Q: What does LDA give for a neutral iodine vacancy (V_I) (site 2 of 4) in Pb2SnBr2I4 [P3m1] (pure-element reservoirs, 36-atom supercell)?
A: The E_f is 2.81 eV.

Task: estimate the GGA-PBE result for Al2Cu [P-3m1].
Answer: density of electronic states g(E) within roughly 0.4 eV on either side of the Fermi level 0.267 states/eV per atom

Task: estimate the GGA-PBEsol result for a neutral Y interstitial in hcp Y [P63/mmc] (36-atom cell, from the pure elements).
Answer: E_f 2.54 eV

Task: estimate the LDA result for Ga substituting for Si in SnSi4Ge5 [I-4] (1 in 12).
Answer: unit-cell parameter a 8.898 Å, length of lattice vector c 5.598 Å, average nearest-neighbor distance at the 4-coordinate dopant site 2.422 Å and relative change in volume per atom 0.470 %

Q: What does HSE06@PBE give for an arsenic substitutional on phosphorus (As_P) (next to 3 Ga and 1 In) in InGa2P3 [Cm] (biaxially strained by -3.6% in the (11-20) plane ({110} in cubic notation), substituted fraction 1/12)?
A: The calculated largest energy gap near the Fermi level is 1.384 eV and the calculated gap between the highest occupied and lowest unoccupied levels is 1.384 eV.

Q: What does r2SCAN+D4 give for the (11-20) surface of InF3 [R-3c] (8.1 Å film)?
A: The EA is 6.16 eV.

Q: What does r²SCAN give for a rubidium substitutional on silver (Rb_Ag) in AgCrSe2 (silver chromium diselenide) [R3m] (1 of 7 replaced)?
A: The calculated largest energy gap near the Fermi level is 0.461 eV and the calculated gap between the highest occupied and lowest unoccupied levels is 0.461 eV.
Measurements on undoped AgCrSe2 (ordered layered phase, R3m) find a band gap of 0.5 eV (single crystal, optical conductivity from reflectivity).

Task: estimate the GGA-PBEsol result for a neutral scandium vacancy (V_Sc) in Sc2ZnAl [Fm-3m] (supercell size: 32 atoms).
Answer: density of electronic states g(E) within roughly 0.4 eV on either side of the Fermi level 0.686 states/eV per atom

Q: What does PBE+D3(BJ) give for a phosphorus substitutional on sulfur (P_S) (site 2 of 8) in ordered TaW0.5Mo0.5S4 [P1] (1 of 16 replaced)?
A: The unit-cell parameter a is 3.237 Å, the cell parameter along the b axis is 5.604 Å, the length of lattice vector c is 12.37 Å, the average nearest-neighbor distance at the 3-coordinate dopant site is 2.450 Å and the relative change in volume per atom is -0.553 %.

Task: estimate the GGA-PBE result for the (11-20) surface plane of YSeH [P-6m2] (slab thickness = 9.5 Å) (remark: doubtful: it includes the strain energy of another functional's geometry).
Answer: E_surf 1.04 J/m^2

Q: What does GGA-PBEsol give for a bromine substitutional on selenium (Br_Se) (site 1 of 2) in LiGaSe2 (lithium gallium diselenide) [Pna2_1] (1 of 16 replaced)?
A: The total spin magnetic moment of the cell is 0.991 μB and the largest on-site spin moment is 0.198 μB.

Q: What does HSE06@PBE give for a neutral yttrium vacancy (V_Y) in YNbO4 (yttrium orthoniobate) [P2/c] (supercell size: 24 atoms)?
A: The calculated largest energy gap near the Fermi level is 2.886 eV, the calculated gap between the highest occupied and lowest unoccupied levels is 0.609 eV, the total spin magnetic moment of the cell is 3 μB and the largest on-site spin moment is 0.322 μB.
Measurements on undoped YNbO4 (C2/c) find a band gap of 4.4 eV (transmittance).

Task: estimate the GGA-PBE result for the (100) surface plane of ordered Hf0.5Zr0.5O2 [Pmmn] (slab thickness = 5.4 Å) (remark: doubtful: it includes the strain energy of another functional's geometry).
Answer: E_surf 1.60 J/m^2

Task: estimate the GGA-PBEsol result for MoGeSi [Fdd2].
Answer: volume 14.1 Å3/atom

Task: estimate the rev-vdW-DF2 result for GeBi2Se4 [R3m].
Answer: orientationally averaged effective hole mass (harmonic average) 0.424 m₀

Q: What does LDA give for the (001) surface of scheelite-type PbWO4 [I41/a] (12.3 Å film)?
A: The calculated smallest direct gap is 3.258 eV.
In experiments on bulk PbWO4 (scheelite, I41/a), the band gap is 3.9 eV.